Formula & Space group & System & Functional & Remark & Result & experimental value \\
\hline
CaPd$_{2}$Pt$_{2}$Ag & Imm2, orthorhombic & - & DFT-PBEsol & - & θ$_{D}$ from the mean sound velocity 295.3 K & - \\
Mg$_{2}$GaAl$_{2}$ & P2/m, monoclinic & - & PET-OMat-S (machine-learned potential) & doubtful & lowest zone-center optical phonon frequency (negative if imaginary) 42.87 cm^-1 & - \\
TaP (tantalum monophosphide) & R3m, rhombohedral & - & hybrid DFT (HSE06) & - & calculated band gap 0.00 eV & TaP (I41md): band gap 0 eV (metallic, no gap) \\
hexagonal Fe$_{3}$Sn & - & +0.5% uniaxial deformation along [1$\bar{1}$00] & HSE12 & - & calculated band gap 0.00 eV & - \\